1. Zr2O [Pnnm, no. 58]: PBEsol V/N 15.4 Å^3/atom
2. RbLaTl2I6 [R3, no. 146]: PBEsol E_form -1.31 eV atom⁻¹
3. ordered Zn0.4Cd0.6S0.6Se0.4 [R3m, no. 160]: PBEsol frequency of the lowest Γ-point optical mode (negative values denote imaginary frequencies) 25.33 1/cm
4. ordered In0.5Ga1.5PBi [Amm2, no. 38]: WC calculated energy gap 0.00 eV
5. LiMgZrAu [F-43m, no. 216]: PET-MAD-S 1.6 (machine-learned potential) polycrystalline shear modulus in the Voigt-Reuss-Hill approximation 38.73 GPa, Hill Young's modulus E_H 101.2 GPa, elastic constant C11 114.8 GPa, elastic constant C12 73.59 GPa, elastic constant C44 58.97 GPa, Voigt-Reuss-Hill Poisson ratio ν_VRH 0.307
6. MgCu2O3 [Pmmn, no. 59]: HSE06 V/N 10.1 Å^3/atom; vs measured: volume = 9.94 Å³/atom (diffraction)
7. ZrZnSn [P63/mmc, no. 194]: r²SCAN ρλ product along [001] 7.664 10⁻¹⁶ Ω m²
8. rock-salt magnesium selenide [Fm-3m, no. 225], -1% uniaxial strain along [111]: PBEsol+D3 calculated energy gap 1.74 eV; vs measured: unstrained MgSe (zinc blende, F-43m): band gap = 4.05 eV (300 K)
9. Ir5Au [P4/mmm, no. 123]: HSE06 elastic constant C33 439.6 GPa, elastic constant C44 154.9 GPa, Voigt-Reuss-Hill Poisson ratio ν_VRH 0.288, speed of sound (longitudinal, polycrystalline) 4.928 km s⁻¹, v_t (polycrystal) 2.689 km s⁻¹, Debye temperature (elastic) 365.7 K
10. AlFBrI [R3m]: BEEF-vdW calculated smallest valence-to-conduction band gap at the same k-point 1.170 eV
11. NaRhF6 [R-3, no. 148], -1.6% biaxial strain in the (0001) plane: r2SCAN+D3(BJ) V/N 13.3 Å^3/atom
12. rhombohedral alite (tricalcium silicate), +1% uniaxial strain along [0001], other dimensions held: M06-2X calculated energy gap 7.08 eV
13. KAuSi2 [P4/mmm, no. 123]: PBEsol (remark: doubtful: the cell is unstable against strain in DFT) elastic constant C11 13.30 GPa, elastic constant C12 6.34 GPa, elastic constant C13 -0.63 GPa, elastic constant C33 221.5 GPa, elastic constant C44 -10.74 GPa
14. Ta2W5 [R-3m]: EAM (force field) elastic constant C44 120.7 GPa, Voigt-Reuss-Hill Poisson ratio ν_VRH 0.299, speed of sound (longitudinal, polycrystalline) 4.882 km s⁻¹, v_t (polycrystal) 2.615 km s⁻¹, Debye temperature (elastic) 342.5 K
15. silver(I,III) oxide (AgO) [P42/mmc, no. 131]: LDA V/N 13.7 Å^3/atom; vs measured: AgO (C2/c): volume = 13.33 Å³/atom (diffraction)
16. CaLuZn [I4mm, no. 107]: WC V/N 25.3 Å^3/atom
17. VRu [Cmmm]: r²SCAN V/N 13.4 Å^3/atom; vs measured: VRu (Pm-3m): volume = 13.37 Å³/atom (diffraction)
18. LaCo2Ge2 [I4/mmm]: HSE06 N(E) within ~0.2 eV of E_F 0.264 states/eV per atom
19. zircon-type gadolinium orthoarsenate: SOGGA11 total magnetic moment per atom 1.17 μB per atom
20. titanium orthosilicate (TiSiO4) [Cmmm, no. 65]: LDA V/N 8.8 Å^3/atom
21. Hf3PtS3Se5 [P3m1, no. 156], +1% biaxial strain in the (0001) plane: rVV10 (remark: without LO-TO splitting) highest-frequency Γ mode without LO–TO splitting 296 1/cm
22. KInGe2O6 [C2/c, no. 15]: PBEsol+D3 (remark: doubtful: it includes the strain energy of another functional's geometry) E_form -1.75 eV atom⁻¹
23. tetragonal strontium dicarbide: PBEsol0 calculated smallest valence-to-conduction band gap at the same k-point 4.471 eV
24. HfMnRuRh [F-43m]: mBEEF N(E) within ~0.2 eV of E_F 0.710 states/eV per atom, mean Fermi speed 3.217 10⁵ m/s, spin polarisation in the vicinity of the Fermi level 66.53 %, highest spin moment of any atom 3.987 μ_B
25. La3TlC [Pm-3m, no. 221]: PBEsol bulk elastic modulus 61 GPa
26. ordered Sn0.5Ge0.5 [P-3m1, no. 164], at 2 GPa: GFN1-xTB (tight binding) (remark: without LO-TO splitting) highest-frequency Γ mode without LO–TO splitting 238 1/cm
27. CrFeCoGa [F-43m, no. 216], on the lattice of CrFeCoSi: OFR2 (remark: doubtful) total magnetic moment per atom 0.50 μB per atom; vs measured: unstrained CrFeCoGa (cubic quaternary Heusler, LiMgPdSn type, F-43m): saturation moment per atom = 0.5175 μB (8 K, magnetisation isotherm)
28. Cu2MnSiSe4 [I-42m, no. 121], on the lattice of Cu2CdSiSe4: PBEsol highest spin moment of any atom 4.242 μ_B
29. ScIn2Al [P4/mmm]: PET-OMAD-S (machine-learned potential) polycrystalline shear modulus in the Voigt-Reuss-Hill approximation 35.37 GPa, Hill Young's modulus E_H 90.61 GPa, elastic constant C11 114.8 GPa, elastic constant C12 44.19 GPa, elastic constant C13 47.53 GPa, elastic constant C33 112.6 GPa
30. wurtzite zinc(II) oxide, +1.6% biaxial strain in the (11-20) plane, other dimensions held: r²SCAN calculated energy gap 1.14 eV; vs measured: unstrained ZnO (P63mc): band gap = 3.2 eV (300 K)
31. ScCu2YO4 [P-3m1, no. 164], on the lattice of ScCu2InO4: r²SCAN average nearest-neighbour interatomic distance 1.893 Å, avg. NN distance at the Y site (6 neighbors) 2.202 Å
32. CaHg2 [Imma, no. 74]: r²SCAN (remark: doubtful) frequency of the lowest Γ-point optical mode (negative values denote imaginary frequencies) 12.57 1/cm